PBEsol predicts that CaMg4Au2 in P42/mnm has a density of states within about 0.4 eV of the Fermi energy of 0.413 states/eV per atom.
PBEsol predicts that the (11-20) surface of PdAuSnSb in P3m1 (8.4 Å film) has a computed band gap of 0.00 eV.
HSEsol gives the (010) surface of MgIn2 in Cm (10.0 Å film) (remark: doubtful) a density of states within about 0.2 eV of the Fermi energy of 0.344 states/eV per atom.
MACE-MPA-0 (machine-learned potential) gives monoclinic AgO in C2/c a mean atomic volume of 15.9 Å³ per atom. Experimentally, AgO (C2/c) has a volume of 13.33 Å³/atom (diffraction).
LDA gives cubic Mo₃Rh in Pm3̄n a density of states within about 0.4 eV of the Fermi energy of 1.139 states/eV per atom.
HSE06 predicts that the monoclinic Sr₃In₄Ga₂(0 1 0) surface in C2/m (7.3 Å thin film) has an electron work function of 3.47 eV.
r2SCAN+D3(BJ) gives a substitutional Ta impurity at the Os site (Ta_Os) in rhombohedral Li₂OsCl₆ in R3̄ (1 out of 4) a density of states within about 0.4 eV of the Fermi energy of 0.241 states/eV per atom, a spin polarisation near the Fermi level of -87.58 %, a net μ_spin per cell of 5 μ_B and a highest spin moment of any atom of 1.142 μ_B.
HSE06 gives the neutral N vacancy (V_N) (site 4 of 4) in monoclinic Ba₂NbN₃ in C2/c (pure-element reservoirs, 24-atom supercell) (remark: doubtful: it includes the strain energy of another functional's geometry) a formation energy of 3.36 eV.
HSE06 predicts that a substitutional Ag impurity at the Pd site (Ag_Pd) (site 2 of 4) in tetragonal HfPd₉Zn₂ in P4/mmm (1 out of 36) has a density of states within about 0.4 eV of the Fermi energy of 0.564 states/eV per atom.
HSE06+D3 predicts that a nanosheet of monoclinic ordered Hf₀.₂₅Zr₀.₅Ti₀.₂₅S₂ in Pm (layer count 1) has a mean NN distance of 2.492 Å, a vertical height h between the lowest and highest atoms of 2.962 Å, a cell length a of 3.592 Å and a lattice parameter b of 12.43 Å.
rVV10 predicts that the neutral Cu interstitial (Cuᵢ) in monoclinic MnAt₂ in C2/m (36 atoms/cell) (remark: doubtful) has a net μ_spin per cell of 0.000 μ_B and a highest spin moment of any atom of 4.459 μ_B.
PET-OMat-S (machine-learned potential) predicts that tetragonal ZrPt₆Ag in P4/mmm has an elastic modulus C44 of 98.69 GPa and a ν (Hill average) of 0.341.
HSE12+SOC gives MgHg3S2Te2 in Cm (remark: doubtful: the k-mesh, or the interpolation on it, may be too coarse) a computed band gap of 0.35 eV.
r2SCAN+D3(BJ)-ATM gives W substituting for Al in delafossite CuAlO2 in R-3m (1 in 13) a net μ_spin per cell of 3 μ_B and a highest spin moment of any atom of 1.604 μ_B.
r2SCAN gives a substitutional Cl impurity at the Se site (Cl_Se) (next to 1 Ca and 5 La) in tetragonal CaLa₄Se₅ in I4/m (1 out of 15) a cell length a of 9.583 Å, a unit cell dimension c of 6.064 Å, an average bond length at the dopant site (6 nearest neighbors) of 3.062 Å and a per-atom volume change ΔV/V0 of -0.660 %.
PBEsol predicts that the neutral Si vacancy (V_Si) in monoclinic ordered PtGe₀.₅Si₀.₅ in P2₁/m (pure-element reservoirs, 32-atom supercell) has a formation energy of 1.57 eV.